Computed values

Compound  Symmetry  System  Theory  Remark  Result  observed
ordered In0.5Ga0.5P0.75As0.25  Fmm2  aluminum-on-gallium substitution, 1-in-8 replacement  r²SCAN  -  calculated widest gap near the Fermi level 1.140 eV; calculated gap between filled and empty levels 1.140 eV  -
Co2NiCu  R3m  -  GGA-PBEsol  -  lowest optical phonon at the zone centre (negative if imaginary) 98.85 cm⁻¹  -
ordered AgGe0.5Si0.5Te2  Fmm2  -  PET-MAD-S 1.6 (machine-learned potential)  -  bulk modulus 34 GPa  -
CdGa2SnO6 (cadmium gallium tin oxide)  C2/c  bismuth-on-tin substitution, 1-in-4 replacement  HSE  doubtful: it includes the strain energy of another functional's geometry  substitution energy 2.9 eV  -
Ba2Ir3O8 (barium iridium oxide)  C2/m  (110) facet, t_film = 11.1 Å  r2SCAN+D3(BJ)-ATM  -  ionization potential 3.5 eV  -
Cs2ScCoBr6 (cesium scandium cobalt bromide)  P-3m1  (10-10) facet, t_film = 6.6 Å  r²SCAN  -  electron affinity 2.3 eV  -
La5Cu4Zn intermetallic  P4/mmm  (101) facet, t_film = 3.5 Å  HSE  doubtful: it includes the strain energy of another functional's geometry  surface energy 1.1 J/m²  -
Hf6NiSe2 (hafnium nickel selenide)  P31m  neutral hafnium monovacancy (11-fold site), calculated in a cell of 27 atoms  r2SCAN+rVV10  -  density of states within about 0.4 eV of the Fermi level 0.603 states/eV per atom  -
Pd2Ni intermetallic  -  (001) slab, approximately 12 Å thick, {110} in cubic notation, with copper replacing the outermost palladium  GGA-PBEsol  -  density of states within about 0.2 eV of the Fermi level 1.432 states/eV per atom; spin polarisation near the Fermi level -68.78 %; largest spin moment on one atom 0.841 μB  -
TiNbMo2 intermetallic  Fm-3m  -  GGA-PBEsol  -  formation energy -0.1 eV per atom  -
Ta3Nb2VC6  C2/m  (010) surface, 14.0 Å film  HSE  -  density of states within about 0.2 eV of the Fermi level 0.304 states/eV per atom  -
Ti3Mo3Ge2Si  P31m  neutral antisite titanium on the germanium sublattice, calculated in a cell of 27 atoms  LDA  -  density of states within about 0.4 eV of the Fermi level 0.781 states/eV per atom  -
Ca4PdIn intermetallic  C2/c  (001) facet, t_film = 5.6 Å  SOGGA  -  density of states within about 0.2 eV of the Fermi level 0.736 states/eV per atom  -
ordered Ba0.5Sr0.5InAlTe4  P422  -  PET-MAD-S 1.6+D3(BJ) (machine-learned potential)  -  formation energy -1.0 eV per atom  -
Yb2InGe2 (ytterbium indium germanide)  P4/mbm  -  r²SCAN  -  lattice constant a 7.261 Å; lattice constant c 4.290 Å  a = 7.199, c = 4.303 Å (120 K, diffraction)
TiWP2 (titanium tungsten phosphide)  P-3m1  zirconium-on-tungsten substitution, 1-in-9 replacement  PET-OMAD-S (machine-learned potential)  -  substitution energy -1.6 eV  -